Calculated properties

GeCrTe$_3$ in #148 by r²SCAN+D3(BJ) → maximum local spin moment 3.316 μ_B; vs expt.: ordered moment 3 μB (layered van der Waals crystal, ferromagnetic, single crystal, for Cr, 10 K, magnetization)
alpha-GeSe, 2D sheet, 1-layer by DFT (PBEsol) → electron affinity χ 3.47 eV; vs expt.: GeSe (Pnma): electron affinity 4.27 eV (ionisation energy less the band gap)
Fe$_4$N in #221 by DFT (PBE) → DOS within ~0.4 eV of E$_F$ 0.990 states/eV per atom, spin polarization near the Fermi level -39.67 %, maximum local spin moment 2.913 μ_B; vs expt.: ordered moment 2.01 μB (γ' antiperovskite, for Fe, face-centre site Fe II)
PdAs$_2$ in #139 by PBE+D3(BJ) → unit cell dimension a 2.990 Å, cell length c 11.41 Å, ρ 8.347 g/cm^3, mean nearest-neighbour (NN) spacing 2.707 Å, average layer-to-layer distance 5.704 Å; vs expt.: PdAs2 (pyrite, Pa-3): density 7.94 g/cm³ (298 K)
YGaO3 in R-3c by DFT (PBEsol) → harmonic mean of the directional hole effective masses 1.253 m0, maximum zone-centre vibrational frequency of the computational cell 705.2 cm^-1
wurtzite InN in P63mc, (10-10) surface, 15.5 Å film by DFT (PBE) → calculated energy gap 0.16 eV; vs expt.: bulk InN (wurtzite, P63mc): band gap 0.7 eV (298 K, approximate)
BaSbO2Cl in Cmcm by HSE03 → calculated energy gap 3.82 eV
SnGe$_2$ in #156, (11-20) surface plane, 6.3 Å slab, dangling bonds saturated with H by DFT (PBEsol) → ionization potential 4.59 eV